Simulation summary

[DFT-PBEsol] intermetallic PtPd2 (I4/mmm): average volume per atom = 14.6 Å^3/atom
[MACE-MPA-0 (machine-learned potential)] NbTiZr2HfN5 (Imm2): average volume per atom = 11.4 Å^3/atom
[DFT-PBE] AlCrMnVO6 (R3): average volume per atom = 9.9 Å^3/atom
[PBE+D3(BJ)] GaBP2 (P3m1): average volume per atom = 15.8 Å^3/atom
[PBE+D3(BJ)] BiSbS3 (P21/m): average volume per atom = 24.8 Å^3/atom
[DFT-PBEsol] ZrGe2SiO8 (Cmmm): average volume per atom = 9.9 Å^3/atom
[SevenNet-l3i5 (machine-learned potential)] beta-NaS (P63/mmc): average volume per atom = 22.7 Å^3/atom; vs experiment: NaS (R-3m): volume = 26.23 Å³/atom (diffraction)
[DFT-PBEsol] magnesium zinc oxide (MgZnO2) (P3m1): average volume per atom = 11.8 Å^3/atom
[DFT-PBE] aluminum indium gallium arsenide (AlInGa4As6) (C222): average volume per atom = 24.6 Å^3/atom
[PET-OMat-S (machine-learned potential)] intermetallic WAl4 (I4/m): average volume per atom = 15.4 Å^3/atom
[SevenNet-l3i5 (machine-learned potential)] indium aluminum gallium oxide (InAl2GaO6) (R3): average volume per atom = 10.0 Å^3/atom
[DFT-PBEsol] RbBSe3 (P21/c): average volume per atom = 26.3 Å^3/atom; vs experiment: volume = 26.77 Å³/atom (diffraction)